MgYCuGa in F4̄3m, cubic; DFT (LDA); density of states N(E) averaged over approximately EF ± 0.2 eV: 0.339 states/eV per atom; mean Fermi velocity ⟨vF⟩: 7.398 10⁵ m/s
Ir₂RhZn in I4̄m2, tetragonal; SCAN; density of states N(E) averaged over approximately EF ± 0.2 eV: 0.553 states/eV per atom; mean Fermi velocity ⟨vF⟩: 4.507 10⁵ m/s
A15 Mo₃Al; r2SCAN+SOC; ΔEf: -0.3 eV/atom
Ba₂Ru₄Ge₂AsP in Amm2, orthorhombic; PET-OMAD-S (machine-learned potential); ΔEf: -0.6 eV/atom
Mg₂GaSi in Amm2, orthorhombic; DFT-r2SCAN (remark: without LO-TO splitting); ω_max(Γ): 347 cm⁻¹
MgGeO2 in P63mc; rVV10; mean atomic volume: 14 Å³ per atom
SrAlGaS₄ in I222, orthorhombic; LMBJ; average electron effective mass: 0.53 m_e
AgBC₄N₄ (silver tetracyanoborate) in P4̄3m, cubic; MS2; mean atomic volume: 19 Å³ per atom
Co₄HfV₃ in Im3̄m, cubic; r2SCAN-L; density of states N(E) averaged over approximately EF ± 0.4 eV: 0.871 states/eV per atom; spin polarization near EF: 77.72 %; largest local spin magnetic moment μ_spin: 1.233 μ_B; mixing enthalpy with respect to Pm3̄m CoV and Pm3̄m CoHf: 53.92 meV atom⁻¹
Ni3Si in P63/mmc; MACE-MPA-0 (machine-learned potential); total-energy difference E − E_Pm3̄m: 26.38 meV atom⁻¹
BaSrS2O8 in R-3; DFT-PBEsol; average electron effective mass: 0.48 m_e
Ga₅N₂P₃ in Imm2, orthorhombic; SOGGA; ΔEf: -0.3 eV/atom
InCoF₆ in R3̄, rhombohedral; DFT-r2SCAN (remark: doubtful: the run may have ended in a false, metastable or unconverged electronic or spin state); lowest optical-branch frequency at the BZ center (negative for an imaginary mode): -828.7 cm⁻¹
rhombohedral germanium monotelluride, under uniaxial strain of +3% in the [112̄0] direction; DFT-PBEsol; lowest optical-branch frequency at the BZ center (negative for an imaginary mode): 43.10 cm⁻¹; average lattice thermal conductivity at 300 K: 3.176 W/(m K); κph(300 K) perpendicular to the c axis: 3.446 W/(m K); lattice thermal conductivity in the c direction at 300 K: 2.635 W/(m K); average lattice thermal conductivity of the isotopically pure crystal at 300 K: 3.235 W/(m K); vs measured: GeTe (rhombohedral, R3m): thermal conductivity = 8 W/(m K) (300 K, total, p-type with high carrier concentration); unstrained GeTe (R3m): thermal conductivity = 7 W/(m K) (300 K), thermal conductivity = 5.9 W/(m K)
NaRhS2 in P-3m1; DFT-HSE06; calculated direct band gap: 2.183 eV
Ca₃MgCu₂ in P4/mmm, tetragonal; PET-OMat-S (machine-learned potential); elastic constant C44: 20.44 GPa; VRH Poisson's ratio: 0.283; isotropic aggregate VP: 4.154 km s⁻¹; speed of sound (shear waves, polycrystal): 2.284 km s⁻¹; Debye temperature from elastic constants: 258.3 K
Be3Cd2STe4 in Cm; DFT-HSE06; ΔEf: -0.5 eV/atom
AgMnO₂ in C2/m, monoclinic, (100) in-plane biaxial strain of +2%, no out-of-plane cell relaxation; HISS (remark: not the ground state); calculated bandgap energy: 2.7 eV; vs measured: unstrained AgMnO2 (C2/m): band gap = 1.43 eV (powder, indirect optical transition)
ZrMo₃Ga₂C₂ in P3m1, trigonal; DFT-PBEsol; mean atomic volume: 14 Å³ per atom
GdVO4 in P4/nbm, -1% uniaxial strain along [110]; HISS; mean atomic volume: 12 Å³ per atom; vs measured: unstrained GdVO4 (I41/amd): volume = 13.86 Å³/atom (293 K, diffraction)
LaRuBN in P4/nmm, tetragonal; MACE-MPA-0 (machine-learned potential) (remark: without LO-TO splitting); ω_max(Γ): 878 cm⁻¹
ordered Ga₀.₂₅Al₀.₇₅As in P3m1, trigonal; rev-vdW-DF2 (remark: without LO-TO splitting); ω_max(Γ): 370 cm⁻¹
CdP₂ (cadmium diphosphide) in I4₁22, tetragonal; DFT-r2SCAN; lowest optical-branch frequency at the BZ center (negative for an imaginary mode): 65.85 cm⁻¹; average lattice thermal conductivity at 300 K: 5.498 W/(m K); κph(300 K) perpendicular to the c axis: 4.599 W/(m K); lattice thermal conductivity in the c direction at 300 K: 7.295 W/(m K); average lattice thermal conductivity of the isotopically pure crystal at 300 K: 5.600 W/(m K); vs measured: CdP2 (P43212): thermal conductivity = 15 W/(m K) (single crystal, 300 K)
ordered In₀.₆Ga₀.₄As in Imm2, orthorhombic; DFT-PBEsol (remark: without LO-TO splitting); ω_max(Γ): 249 cm⁻¹; vs measured: In0.6Ga0.4As (alloy, F-43m): highest zone-centre phonon = 255 cm⁻¹ (far-infrared reflectivity)